First-principles data

Task: estimate the MACE-MPA-0 (machine-learned potential) result for orthorhombic W₂Si₃C₅ (No. 44) (-1.5% uniaxial deformation along [010]).
Answer: volume per atom 11.5 Å3/atom

In the lab, La2MoO6 (I-42m) at ambient pressure shows a = 4.089, c = 15.99 Å (diffraction).
Q: What does r2SCAN meta-GGA give for tetragonal La₂MoO₆ (No. 121) (at a pressure of 3 GPa)?
A: The a is 4.236 Å, the lattice parameter c is 16.15 Å, the ρ is 5.385 g/cc, the mean NN distance is 2.048 Å, the min. O–1NN distance is 1.764 Å and the longest center-to-vertex distance in the O coordination polyhedron is 2.404 Å.

Task: estimate the GAM result for rhombohedral ordered Hg₀.₂₅Cd₀.₇₅S (No. 160) (with the lattice vectors of HgZn₃S₄).
Answer: electron effective mass m* 0.15 m_0

Q: What does r2SCAN meta-GGA give for InVO4 (I41/a) (+1.5% shear strain between [100] and [001])?
A: The electron effective mass m* is 1.15 m_0.

Task: estimate the r2SCAN meta-GGA result for tetragonal YbNi₂As₂ (No. 139) ((100)-plane biaxial strain: +2%).
Answer: theoretical electronic band gap 0.00 eV

Task: estimate the rVV10 result for cubic KrF₂ (No. 225) (at a pressure of 4 GPa) (remark: doubtful: a missing or small moment may come from starting with too little spin, or none).
Answer: mean density of states in a window of roughly ±0.2 eV centred on EF 2.830 states/eV per atom, average vF 1.033 10⁵ m/s and enthalpy relative to the I4/mmm phase 653.9 meV atom⁻¹

Q: What does DFT (PBEsol) give for tetragonal FeMnPt₃Ni (No. 99) (at a pressure of 2 GPa) (remark: not the ground state)?
A: The mean density of states in a window of roughly ±0.2 eV centred on EF is 1.305 states/eV per atom, the spin polarization near the Fermi level is 9.62 % and the maximum local spin moment is 3.189 Bohr magnetons.

Task: estimate the SevenNet-l3i5 (machine-learned potential) result for tetragonal PbBiSe₂F (No. 129).
Answer: volume per atom 25.9 Å3/atom

Task: estimate the rev-vdW-DF2 result for monoclinic GeClBr (No. 12) (at a pressure of 6 GPa).
Answer: electron effective mass m* 0.39 m_0

Task: estimate the DFT (PBEsol) result for tetragonal Mn₂IrCo₂CuAl₂ (No. 115) (P-4m2 ordered phase, 67% dissimilar pairs).
Answer: theoretical electronic band gap 0.00 eV

Task: estimate the HISS+SOC result for cubic Mo₆IrRh (No. 200).
Answer: volume per atom 14.9 Å3/atom

Task: estimate the r2SCAN meta-GGA result for trigonal MgTlO₆I (No. 149).
Answer: K0 132 GPa

Q: What does DFT (PBEsol) give for orthorhombic PdCuPTe₂ (No. 36)?
A: The heat of formation is -0.16 eV per atom.

Q: What does r2SCAN meta-GGA give for SrS3 (Aea2) (+1.2% biaxial strain in the (001) plane)?
A: The volume per atom is 25.5 Å3/atom.

Task: estimate the WC result for rhombohedral Pb₄CdSe₂Te₃ (No. 160) (remark: doubtful: it includes the strain energy of another functional's geometry).
Answer: heat of formation -0.44 eV per atom

Q: What does PET-OMAD-S (machine-learned potential) give for tetragonal Pt₄CoCuAl₆ (No. 139) ((001)-plane biaxial strain: +0.5%)?
A: The elastic strain energy is 0.234 meV atom⁻¹ and the avg. in-plane stress (+ = tension) is 0.577 GPa.

Task: estimate the HSE06 hybrid DFT result for rhombohedral ordered Ga₀.₅In₀.₅S (No. 166) (remark: doubtful: it includes the strain energy of another functional's geometry).
Answer: heat of formation -0.44 eV per atom

Q: What does r²SCAN+D3(BJ) give for trigonal HfZrTaSe₆ (No. 156) ((0001)-plane biaxial strain: +0.5%)?
A: The a is 3.692 Å, the lattice parameter c is 18.55 Å, the ρ is 7.012 g/cc, the mean NN distance is 2.651 Å, the min. Zr–1NN distance is 2.670 Å and the longest center-to-vertex distance in the Zr coordination polyhedron is 2.672 Å.

In experiments on NiZnC4N4 (P42/mcm), the highest zone-centre phonon is 2214 cm⁻¹ (powder, Raman spectroscopy).
Q: What does PET-OMat-S (machine-learned potential) give for tetragonal NiZnC₄N₄ (No. 132) (remark: without LO-TO splitting)?
A: The ω_max(Γ) is 2255 cm⁻¹.

Task: estimate the r²SCAN+rVV10 result for monoclinic C₆H₂F₄O₂ (No. 14) (remark: doubtful).
Answer: hole conductivity effective mass (directional harmonic mean) 7.724 m_0

Q: What does EAM (force field) give for tetragonal Ti₄Ag₃ (No. 139)?
A: The elastic constant C44 is 47.94 GPa, the ν_VRH is 0.357, the longitudinal wave velocity of the polycrystalline aggregate is 4.453 km s⁻¹, the polycrystalline shear wave velocity is 2.097 km s⁻¹ and the elastic-constant Debye temperature TD is 269.2 K.

Task: estimate the SCAN result for Mn2NiZnC (P4/mmm).
Answer: mean density of states in a window of roughly ±0.2 eV centred on EF 0.523 states/eV per atom, spin polarization near the Fermi level -34.60 % and maximum local spin moment 3.382 Bohr magnetons

Task: estimate the r²SCAN+rVV10 result for trigonal HfZr₃S₆Se₂ (No. 156).
Answer: hole conductivity effective mass (directional harmonic mean) 0.276 m_0 and median of the energy distribution of optical transitions 4.165 eV

Q: What does DFT (PBEsol) give for monoclinic InGaAl₂BSb₅ (No. 8)?
A: The volume per atom is 27.5 Å3/atom.